Simulation summary

When MnGa4 (cubic PtHg4 type, Im-3m) at ambient pressure is measured, the ordered moment is 0.8 μB (for Mn, 1.5 K, neutron powder diffraction). Calculations on MnGa4 in Im-3m, cubic (at 2 GPa) with r²SCAN yield a DOS within ~0.4 eV of EF of 0.241 states/eV per atom, a maximum zone-centre phonon frequency ω_max of the modelled cell of 352.7 cm^-1 and a highest spin magnetic moment among all atomic sites of 1.874 μB. Calculations on AgSiP in R3m, rhombohedral with HSE yield a lowest zone-center optical phonon frequency (negative if imaginary) of 83.68 cm^-1.